K2S2O4ClF (space group Pm), -2% uniaxial strain along [100]
functional: DFT-LDA
remark: doubtful: it relaxed to a cell whose proportions differ from the given one's by over 8%
hole mass (harmonic mean over directions): 0.429 m_e
energy relative to the unstrained cell: 1.309 meV/atom
uniaxial stress, positive in tension: -1.245 GPa

MgZnSe2 (space group P3m1)
functional: SevenNet-0 (machine-learned potential)
shear modulus (Hill average): 18.55 GPa
Young's modulus (Hill average): 49.52 GPa
elastic constant C11: 75.12 GPa
elastic constant C12: 39.64 GPa
elastic constant C13: 32.45 GPa
elastic constant C33: 90.88 GPa

Pb3Mg3S4Se2 (space group Cm)
functional: WC
volume: 23 Å³/atom

ScAl3O6 (space group Cm), +1.2% biaxial strain in the (100) plane
functional: GGA-PBEsol
remark: doubtful
electron effective mass: 0.92 m_e

ordered CuS0.4Se0.4Te0.2 (space group R3m)
functional: PET-OMat-S (machine-learned potential)
formation energy: -0.1 eV/atom

AlIn6As7 (space group Cm)
functional: HSE03
calculated band gap: 0.5 eV

Ti3SrBa2O9 (space group P3m1), +2% uniaxial deformation along [1-100], cell otherwise fixed
functional: rigid-ion Morse (force field)
remark: doubtful
energy relative to the unstrained cell: 4.743 meV/atom
uniaxial stress, positive in tension: 5.872 GPa

In (space group Pm-3m)
functional: SCAN
volume: 27 Å³/atom
experiment: In (I4/mmm): volume 26.02 Å³/atom (diffraction)

ordered Mg0.5Zn0.5O (space group P3m1), ε_biax = -0.75% in the (0001) plane
functional: GW (G0W0 from PBEsol)
calculated band gap: 3.6 eV
experiment: Mg0.5Zn0.5O (alloy): band gap 4.5 eV (film)

Ge2Si (space group Pmn2_1)
functional: SevenNet-l3i5 (machine-learned potential)
elastic Debye temperature: 339.1 K

NbMo3 (space group R-3m)
functional: GGA-PBEsol
resistivity times mean free path, ρλ (in the basal plane): 8.190 10⁻¹⁶ Ω m²
resistivity times mean free path, ρλ (along c): 7.580 10⁻¹⁶ Ω m²

Ca3Au8 (space group Im-3m)
functional: r²SCAN
density of states within about 0.4 eV of the Fermi level: 0.384 states/eV per atom

BiCl3 (space group Pm-3m)
functional: GGA-PBEsol
volume: 39 Å³/atom
experiment: BiCl3 (Pna21): volume 27.58 Å³/atom (diffraction)

ordered AlIn0.5Ga0.5O3 (space group R3)
functional: GGA-PBEsol
formation energy: -2.4 eV/atom

FeCu (space group P-6m2), ε_biax = -3% in the (10-10) plane
functional: GGA-PBEsol
calculated band gap: 0.0 eV

PbCdSn2S4 (space group C2/m), -0.75% biaxial strain in the (100) plane
functional: MACE-MPA-0 (machine-learned potential)
energy relative to the unstrained cell: 0.494 meV/atom
mean in-plane stress, positive in tension: -0.419 GPa